## orthorhombic CuGeO3 (Pmma)
CHGNet 0.3.0+D3(BJ) (machine-learned potential) results
remark: not the ground state; without LO-TO splitting
highest phonon wavenumber at q = 0 (without LO–TO splitting): 671 cm⁻¹
expt.: highest zone-centre phonon = 890.9 cm⁻¹ (orthorhombic, non-dimerized, single crystal, inelastic neutron scattering)

## CdAl₃N (Pm3̄m), at the lattice parameters of CdSc₃N
r²SCAN results
remark: without LO-TO splitting
highest phonon wavenumber at q = 0 (without LO–TO splitting): 147 cm⁻¹

## Rh₆ZnGaSn₄ (P6/mmm), at the lattice parameters of Co₆ZnGaSn₄
GGA-PBEsol results
remark: without LO-TO splitting
highest phonon wavenumber at q = 0 (without LO–TO splitting): 417 cm⁻¹

## Ba₂MnZn₂As₂O₂ (I4/mmm), under biaxial strain of +0.5% in the (001) plane
GGA-PBEsol results
remark: without LO-TO splitting
highest phonon wavenumber at q = 0 (without LO–TO splitting): 368 cm⁻¹

## GeSi9C2 (Pmm2)
GGA-PBEsol results
remark: without LO-TO splitting
highest phonon wavenumber at q = 0 (without LO–TO splitting): 602 cm⁻¹

## ordered Cd₀.₂Hg₀.₈Se₀.₂Te₀.₈ (R3m), under biaxial strain of +3% in the (112̄0) plane
Stillinger-Weber (force field) results
remark: without LO-TO splitting
highest phonon wavenumber at q = 0 (without LO–TO splitting): 213 cm⁻¹

## hexagonal MoP, uniaxial [11̄00] strain of +2.4%
GGA-PBEsol results
remark: without LO-TO splitting
highest phonon wavenumber at q = 0 (without LO–TO splitting): 408 cm⁻¹
expt.: unstrained MoP (P-6m2): highest zone-centre phonon = 409 cm⁻¹ (single crystal, Raman at room temperature)

## Ca₆TiO₈ (Fm3̄m)
r²SCAN results
remark: without LO-TO splitting
highest phonon wavenumber at q = 0 (without LO–TO splitting): 587 cm⁻¹

## Y₂CuGa (Fm3̄m)
GGA-PBEsol results
remark: without LO-TO splitting
highest phonon wavenumber at q = 0 (without LO–TO splitting): 164 cm⁻¹

## SnZnSe₂ (R3m), P = 2 GPa
r2SCAN+D3(BJ) results
remark: without LO-TO splitting
highest phonon wavenumber at q = 0 (without LO–TO splitting): 255 cm⁻¹

## NbZr2C (Cmcm), +1% biaxial strain in the (010) plane
r²SCAN results
remark: without LO-TO splitting
highest phonon wavenumber at q = 0 (without LO–TO splitting): 481 cm⁻¹

## PbZn₃STe₃ (R3m)
LDA results
remark: without LO-TO splitting
highest phonon wavenumber at q = 0 (without LO–TO splitting): 287 cm⁻¹